crystal; symmetry; method; remark; result; measured
rhenium trioxide; P63/mmc; DFT (PBE); -; "shear modulus 116 GPa; Young's modulus 295 GPa"; ReO3 (cubic, Pm-3m): shear modulus = 125.76 GPa (293 K, Hill average from single-crystal elastic constants, resonance)
Pt2Rh; Pnma; DFT (r2SCAN); -; "density 18.36 g/cm³; energy above competing phases 18 meV/atom; cohesive energy 5.61 eV/atom; states at Fermi level 1.41 per eV per atom"; -
Al8Fe4Np; I4/mmm; DFT (r2SCAN); -; "density 5.88 g/cm³; energy above competing phases -40 meV/atom; cohesive energy 4.31 eV/atom; states at Fermi level 0.45 per eV per atom"; -
Cs8Mn2S9; P1; DFT (r2SCAN); -; volume 34.9 Å³/atom; -
BNV3; Cmcm; DFT (r2SCAN); -; formation energy -0.91 eV/atom; -
CuNbS2; P-3m1; DFT (r2SCAN); -; "density 5.40 g/cm³; cohesive energy 4.87 eV/atom; states at Fermi level 0.38 per eV per atom"; -
sodium sulfide; Amm2; DFT (r2SCAN); -; volume 21.1 Å³/atom; Na2S (Fm-3m): volume = 23.39 Å³/atom (diffraction)
LiCaPb2; Fm-3m; DFT (r2SCAN); -; "density 7.17 g/cm³; energy above competing phases 38 meV/atom; cohesive energy 2.77 eV/atom; states at Fermi level 0.44 per eV per atom"; -
double perovskite CoO6Pr2Ti; -; PBEsol+DMFT at 600 K, paramagnetic; "4f moments left out; 4f levels left out"; "largest instantaneous local moment along one axis by DMFT 2.88 μB; paramagnet's largest lasting local moment along one axis by DMFT 2.8 μB; gap of the paramagnet by DMFT 2.9 eV"; -
CsP2PtRb; Cmcm; DFT (r2SCAN); -; net magnetic moment 0.00 μB/atom; -
CaF6KLa; P-6; DFT (r2SCAN); -; formation energy -4.07 eV/atom; -
Li2SrMgF6; R-3; hybrid DFT (HSE06); -; formation energy -3.52 eV/atom; -
BeNi3Si2Ti3; P-62m; DFT (r2SCAN); -; bulk modulus 179 GPa; -
CsSbS2; Pbcn; r2SCAN+rVV10; -; formation energy -0.85 eV/atom; -
Bi2Cs2LiY; P42/nmc; hybrid DFT (HSE06); -; calculated band gap 1.85 eV; -
Hg4CdO5; C2; r2SCAN+rVV10; -; "density 11.11 g/cm³; energy above competing phases 67 meV/atom; cohesive energy 2.41 eV/atom"; -
InMo2O8Tl; P-3m1; DFT (r2SCAN); -; "density 4.80 g/cm³; energy above competing phases 13 meV/atom; cohesive energy 5.15 eV/atom"; -
Cs3Bi; Fm-3m; hybrid DFT (HSE06); -; calculated least direct gap 1.40 eV; -
potassium metavanadate; Pbcm; r2SCAN+U; -; "density 2.93 g/cm³; energy above competing phases -18 meV/atom"; density = 2.848 g/cm³ (orthorhombic, calculated from measured cell, X-ray density)
SrFe2Se4; I422; DFT (r2SCAN); -; net magnetic moment 0.00 μB/atom; -
Hf2BeAl3; P63/mmc; DFT (r2SCAN); -; calculated band gap 0.00 eV; -
strontium indium sulfide; R-3m; hybrid DFT (HSE06); -; volume 28.0 Å³/atom; SrIn2S4 (Fddd): volume = 25.66 Å³/atom (diffraction)
PPtSc; Pnma; hybrid DFT (HSE06); -; volume 15.7 Å³/atom; -
AcF7Ni; P21; DFT (r2SCAN); -; volume 14.6 Å³/atom; -